DFT-PBEsol run on titanium diselenide, two-dimensional structure finished: density of states within about 0.2 eV of the Fermi energy = 0.310 states/eV per atom, average in-plane Young's modulus Y2D = 61.42 N/m
r²SCAN+D3(BJ) run on HP3-silicon disulfide finished: computed band gap Eg = 3.35 eV
HSE06@PBE run on PbSnF2Cl2 (space group P4mm) finished: computed lowest direct bandgap = 4.150 eV
DFT-r2SCAN run on monoclinic ordered Ga0.5Al1.5S3 (space group Cm, No. 8) (remark: doubtful) finished: hole effective mass (harmonic mean over directions) = 0.593 mₑ
PBE+D3(BJ) run on valentinite (antimony trioxide) finished: computed band gap Eg = 1.94 eV [lab value: optical gap 3.3 eV (orthorhombic)]
DFT (LDA) run on rhombohedral In5Cl9 (space group R-3c, No. 167), -1.2% isotropic strain within the (0001) plane (remark: doubtful: the k-points may have missed a band edge, or a crossing of bands) finished: computed lowest direct bandgap = 2.570 eV
DFT (LDA) run on rhombohedral Ga4AlP4As (space group R3m, No. 160) finished: average volume per atom = 20.4 A^3/atom
DFT (LDA) run on Pb2SSe (space group R-3m) finished: average volume per atom = 26.8 A^3/atom
PET-MAD-S 1.6+D3(BJ) (machine-learned potential) run on hexagonal SnMoS4 (space group P-6m2, No. 187) (remark: doubtful: the cell is unstable against strain in DFT) finished: c11 = 202.0 GPa, c12 = 51.82 GPa, c13 = 8.97 GPa, c33 = 56.34 GPa, c44 = -10.63 GPa
DFT-PBEsol run on WS2, sheet, +1% biaxial strain in its plane finished: ⟨dNN⟩ = 2.412 angstrom, z_max − z_min of the atomic positions = 3.461 angstrom, minimum distance from W to its nearest neighbors = 2.388 angstrom, longest W bond length in the first coordination shell = 2.766 angstrom
DFT-PBE run on orthorhombic Mg2GeZnO4 (space group Amm2, No. 38), cell parameters taken from Mg2CdZnO4 finished: ⟨dNN⟩ = 2.011 angstrom, average distance from the Ge site to its 4 nearest neighbors = 2.185 angstrom
GFN1-xTB (tight binding) run on wurtzite InN (space group P63mc), +2.25% shear strain between [11-20] and [0001] (remark: without LO-TO splitting) finished: highest-frequency Γ mode without LO–TO splitting = 432 1/cm [lab value: InN (F-43m): highest zone-centre phonon 457 cm⁻¹ (film, Raman scattering)]
MACE-MPA-0 (machine-learned potential) run on monoclinic RuNiGeSi (space group Pm, No. 6) finished: average volume per atom = 13.7 A^3/atom
DFT (LDA) run on B2 IrAl (remark: doubtful) finished: density of states within about 0.2 eV of the Fermi energy = 0.258 states/eV per atom
DFT-r2SCAN run on CsFeS2O8 (space group P-3m1) finished: net magnetization = 0.00 μB/atom
DFT-PBEsol run on triclinic Li2H6SeSO10 (space group P1, No. 1), biaxially strained by +1.6% in the (010) plane, cell otherwise fixed finished: average electron effective mass = 0.89 mₑ
SCAN run on orthorhombic W3N8 (space group Cmmm, No. 65) finished: computed band gap Eg = 0.00 eV
HSE06@PBE run on GeBi2Te4, two-dimensional structure, uniaxially strained in-plane by +0.8%, normal to a shortest lattice vector finished: electron affinity (EA) = 4.12 eV
DFT-PBEsol run on tetragonal Ba3ZrTi2O9 (space group P4mm, No. 99), biaxially strained by -3.6% in the (001) plane, cell otherwise fixed finished: computed lowest direct bandgap = 2.145 eV
PBE0 run on TiGeSi2O8 (space group P3m1) finished: computed band gap Eg = 6.97 eV
DFT-PBEsol run on orthorhombic cesium copper trichloride (space group C2221, No. 20), +0.5% isotropic strain within the (001) plane finished: unit-cell parameter a = 7.270 angstrom, unit cell dimension b = 12.06 angstrom, lattice parameter c = 11.83 angstrom, density = 3.880 g cm⁻³, ⟨dNN⟩ = 2.485 angstrom, minimum distance from Cl to its nearest neighbors = 2.207 angstrom
DFT-PBE run on monoclinic Ag2Cu3InSn2 (space group Pm, No. 6), -2% isotropic strain within the (100) plane finished: average volume per atom = 18.4 A^3/atom
PBE+rVV10L run on hexagonal B2NP (space group P-6m2, No. 187) finished: ΔEf = 0.14 eV atom⁻¹
HSE06@PBE run on monoclinic ordered Ge0.5Si2.5N4 (space group Pm, No. 6), +2% uniaxial deformation along [010] finished: computed lowest direct bandgap = 5.566 eV
DFT (LDA) run on Mg2GaAl3O8 (space group Cm) finished: computed band gap Eg = 3.39 eV
PET-MAD-S 1.6 (machine-learned potential) run on NbVN2 (space group P3m1), +2% uniaxial strain along [1-100] finished: average volume per atom = 11.9 A^3/atom
DFT (LDA) run on monoclinic In3GaP3Sb (space group Pm, No. 6), +0.5% uniaxial deformation along [010] finished: average volume per atom = 25.7 A^3/atom
DFT-PBEsol run on cubic perovskite CaSnO3 (space group Pm-3m) finished: minimum optical phonon frequency ω_min at the Γ point (imaginary modes negative) = -147.9 1/cm
DFT-PBE run on monoclinic YScSi2O7 (space group C2, No. 5) (remark: doubtful) finished: hole effective mass (harmonic mean over directions) = 2.422 mₑ
EAM (force field) run on bcc Fe (space group Im-3m), started as bcc finished: bulk modulus B0 = 179 GPa [lab value: bulk modulus 162 GPa (high-pressure X-ray diffraction)]
DFT-PBE run on MgSiN2 (space group P3m1), +1.5% biaxial strain in the (0001) plane, other dimensions held finished: ⟨dNN⟩ = 1.806 angstrom, minimum distance from Si to its nearest neighbors = 1.652 angstrom, longest Si bond length in the first coordination shell = 1.652 angstrom
PET-OMat-S (machine-learned potential) run on tetragonal Fe2RuNi (space group P4/mmm, No. 123) (remark: not the ground state) finished: bulk modulus B0 = 155 GPa